DFT results

rev-vdW-DF2 gives spinel zinc cobaltite a formation energy per atom of -1.37 eV atom⁻¹.
GGA-PBEsol gives K2AgVS4 (No. 70) a formation energy per atom of -0.95 eV atom⁻¹.
r2SCAN+D3 predicts that ferroelectric LiNbO3 (R3c) has a formation energy per atom of -2.82 eV atom⁻¹. In the lab, it shows a formation enthalpy of -1338 kJ/mol.
r2SCAN+D4 predicts that Cs2ZnGe3Se8 (No. 19) has a formation energy per atom of -0.76 eV atom⁻¹.
r²SCAN gives C40 vanadium disilicide a formation energy per atom of -0.47 eV atom⁻¹. As measured, it has a formation enthalpy of -112 kJ/mol (give or take 0.021, by high-temperature calorimetry).
LAK gives magnesia (MgO) a formation energy per atom of -2.96 eV atom⁻¹. Experimentally, MgO (Fm-3m) has a formation enthalpy of -601.5 kJ/mol, or -3.117 eV/atom (periclase, 298 K, assessed for consistency with phase equilibria).
HSEsol predicts that lithium tetrafluoroberyllate (Li2BeF4) (No. 148) has a formation energy per atom of -3.26 eV atom⁻¹. In experiments on Li2BeF4 (R-3), the formation enthalpy is -2274 kJ/mol (298 K).
HSE predicts that CdI2-type cobalt iodide has a formation energy per atom of -0.61 eV atom⁻¹. In experiments on it, the formation enthalpy is -88.7 kJ/mol, or -0.306 eV/atom (298 K).
r²SCAN gives ytterbium(II) chloride (YbCl2) (No. 61) a formation energy per atom of -2.60 eV atom⁻¹. Experiment gives it a formation enthalpy of -799.1 kJ/mol (orthorhombic, 298 K).
PBE+D3 predicts that cubic Laves phase LaRh2 has a formation energy per atom of -0.69 eV atom⁻¹.
r2SCAN+rVV10 predicts that CuCd(SeO3)2 (No. 14) has a formation energy per atom of -1.00 eV atom⁻¹.
GGA-PBEsol predicts that SrMgSnSe4 (No. 43) has a formation energy per atom of -1.09 eV atom⁻¹.
BEEF-vdW gives Heusler Mn2VAl (No. 225) a formation energy per atom of -0.33 eV atom⁻¹.
rev-vdW-DF2 gives wurtzite-derived Zn2PN3 a formation energy per atom of -0.47 eV atom⁻¹.
BEEF-vdW, with its ensemble's spread predicts that A15 Cr3Ga has a formation energy per atom of 0.00 eV atom⁻¹. Measurements on it find a formation enthalpy of -47.1 kJ/mol, or -0.122 eV per atom (give or take 0.019, by high-temperature direct synthesis calorimetry).
BEEF-vdW gives chalcopyrite copper iron sulfide a formation energy per atom of -0.39 eV atom⁻¹. Experimentally, it has a formation enthalpy of -186 kJ/mol, or -0.48192 eV/atom (chalcopyrite, 298 K).